DFT results

* HgZn8(OH)Se8Cl (P21/m): HSE06+D3 formation energy -0.83 eV per atom
* InPd2Ni2AcLa4 (Pmmm): r2SCAN meta-GGA formation energy -0.52 eV per atom
* H-LaBO3 (P2_1/m): r²SCAN+rVV10 formation energy -3.37 eV per atom
* K3Cs3Ge4O (P6_3mc): HSE06 hybrid DFT formation energy -0.41 eV per atom
* CaGeO3 perovskite (Pnma): r2SCAN meta-GGA formation energy -2.47 eV per atom [experiment: CaGeO3 (P-1): formation enthalpy = -1280 kJ/mol, or -2.66 eV/atom (298 K, thermochemical tables)]
* TaTi2N3 (P6_3/mmc): r2SCAN meta-GGA formation energy -1.74 eV per atom
* ZnCN2 (P4_122): r2SCAN meta-GGA formation energy -0.10 eV per atom
* Ba15V32Sb2O128Se15 (Pm): r2SCAN meta-GGA formation energy -2.30 eV per atom
* Ni2GeSi (P2_1/m): DFT (PBEsol) formation energy -0.48 eV per atom
* SrY2Zr6N9 (P-31m): r2SCAN meta-GGA formation energy -1.85 eV per atom
* Zr3O (P321): DFT (PBEsol) formation energy -1.39 eV per atom
* CaGeF6 (R-3): r2SCAN meta-GGA formation energy -3.30 eV per atom
* Sc7Ge3S4 (I4/mmm): r2SCAN meta-GGA formation energy -1.61 eV per atom
* Ga3IrNi2 (P-3m1): r2SCAN meta-GGA formation energy -0.35 eV per atom
* GaNaSe2 (I4/mcm): r²SCAN+rVV10 formation energy -1.00 eV per atom
* Bi4GeTe4 (P-3m1): r²SCAN+D4 formation energy -0.15 eV per atom